cubic SrVO₃ (space group Pm3̄m, cubic) was studied in r²SCAN, where its shear modulus equals 114 GPa and its Young's modulus equals 287 GPa. Experimentally, SrVO3 (Pm-3m) has a shear modulus of 90 GPa and a Young's modulus of 224 GPa.
Within r²SCAN, SrIr₄Si₃ (space group P4/mmm, tetragonal) is found to have a shear modulus of 85 GPa and a Young's modulus of 211 GPa.
Within r²SCAN, Sc₃TaN₄ (space group P6₃/mmc, hexagonal) is found to have a shear modulus of 189 GPa and a Young's modulus of 455 GPa.
Within r²SCAN, Ta₂MoOs (space group F4̄3m, cubic) is found to have a shear modulus of 117 GPa and a Young's modulus of 307 GPa.
L12 TiZn₃ was studied in r²SCAN, where its shear modulus equals 47 GPa and its Young's modulus equals 124 GPa.
Within r²SCAN, Mg₃GaN (space group Pm3̄m, cubic) is found to have a shear modulus of 59 GPa and a Young's modulus of 142 GPa.
Mg₂InSbN₄ (space group Pmn2₁, orthorhombic) was studied in r²SCAN, where its shear modulus equals 64 GPa and its Young's modulus equals 166 GPa.
Within r²SCAN, RaGe (space group Cmcm, orthorhombic) is found to have a shear modulus of 18 GPa and a Young's modulus of 44 GPa.
Within GGA-PBEsol, VNiAs (space group Pnma, orthorhombic) is found to have a shear modulus of 73 GPa and a Young's modulus of 194 GPa.
Within r2SCAN+U, PbNiF₆ (space group R3̄, rhombohedral) is found to have a shear modulus of 26 GPa and a Young's modulus of 62 GPa.
Mo₃Ir (space group Pm3̄n, cubic) was studied in r²SCAN, where its shear modulus equals 118 GPa and its Young's modulus equals 313 GPa.
Within r²SCAN, FeCo₄Ni₄ (space group P3̄m1, trigonal) is found to have a shear modulus of 95 GPa and a Young's modulus of 247 GPa.
Within r2SCAN+rVV10, Ag₂I₃Br (space group P2₁/m, monoclinic) is found to have a shear modulus of 5 GPa and a Young's modulus of 15 GPa.
Gd₃Ag₄Cd₂ (space group Amm2, orthorhombic) was studied in r²SCAN, where its shear modulus equals 20 GPa and its Young's modulus equals 55 GPa.
Within r²SCAN, NdNiC (space group P4₂/mmc, tetragonal) is found to have a shear modulus of 53 GPa and a Young's modulus of 141 GPa.
ScNbN2 (space group P63/mmc) was studied in r2SCAN+rVV10, where its shear modulus equals 207 GPa and its Young's modulus equals 500 GPa.
Within r²SCAN, C14 TiZn₂ (space group P6₃/mmc, hexagonal) is found to have a shear modulus of 78.7 GPa and a Young's modulus of 193 GPa.
NaCl-type InTe (without spin polarization) was studied in r2SCAN+rVV10, where its shear modulus equals 15.6 GPa and its Young's modulus equals 42.3 GPa.
TiFeGe (space group P6̄2m, hexagonal) was studied in r²SCAN, where its shear modulus equals 78 GPa and its Young's modulus equals 199 GPa.
Within r2SCAN+U, MgV₂O₄ (space group I4₁/a, tetragonal) is found to have a shear modulus of 71 GPa and a Young's modulus of 187 GPa.
Cu₂NiO₃ (space group Pmmn, orthorhombic) was studied in r2SCAN+U, where its shear modulus equals 65 GPa and its Young's modulus equals 166 GPa.
Within r2SCAN+U, Mg₁₄ZnMnO₁₆ (space group P4/mmm, tetragonal) is found to have a shear modulus of 124 GPa and a Young's modulus of 298 GPa.
Within r2SCAN+rVV10, LaPdGa₃ (space group I4̄m2, tetragonal) is found to have a shear modulus of 34 GPa and a Young's modulus of 92 GPa.
LaAg₂Al₃ (space group P6/mmm, hexagonal) was studied in r²SCAN, where its shear modulus equals 52 GPa and its Young's modulus equals 131 GPa.